Calculated properties

trigonal Cs₂PdC₂ (P3̄m1) by PET-OMAD-S (machine-learned potential) → volume 28 Å^3/atom; vs observed: volume 29.02 Å³/atom (diffraction)
trigonal CaZn₂Sb₂ (P3̄m1) by PET-MAD-S 1.6 (machine-learned potential) → volume 25 Å^3/atom; vs observed: volume 25.50 Å³/atom (diffraction)